Calculations on chalcopyrite CdGeP2 (space group I-42d) (-1.5% uniaxial strain along [001]) with PET-OMat-S (machine-learned potential) yield a cell volume per atom of 23.0 Å^3/atom. Measurements on unstrained CdGeP2 (I-42d) find a volume of 22.15 Å³/atom (diffraction). Calculations on Zr<sub>2</sub>C (space group P-3m1, #164) with r²SCAN-L yield a cell volume per atom of 17.4 Å^3/atom. With CHGNet 0.3.0+D3(BJ) (machine-learned potential), we obtain for Sb<sub>2</sub>S<sub>2</sub>Se (space group R-3m, #166) (pressurized to 4.5 GPa) (remark: doubtful: it relaxed to a cell whose proportions differ from the given one's by over 8%) a cell volume per atom of 21.7 Å^3/atom. Calculations on Zr2In (space group P63/mmc) with DFT-LDA yield a cell volume per atom of 20.9 Å^3/atom. Calculations on MoMg<sub>3</sub>As<sub>4</sub> (space group Pmn2<sub>1</sub>, #31) with vdW-DF2 yield a cell volume per atom of 28.3 Å^3/atom. With mBEEF, we obtain for MoSiSb (space group P4/nmm, #129) a cell volume per atom of 17.0 Å^3/atom. With mBEEF, we obtain for ordered Mg<sub>0.8</sub>Hg<sub>0.2</sub>O (space group I4/m, #87) a cell volume per atom of 10.5 Å^3/atom. With AM05, we obtain for AlPtCaBa (space group R3m, #160) a cell volume per atom of 32.6 Å^3/atom.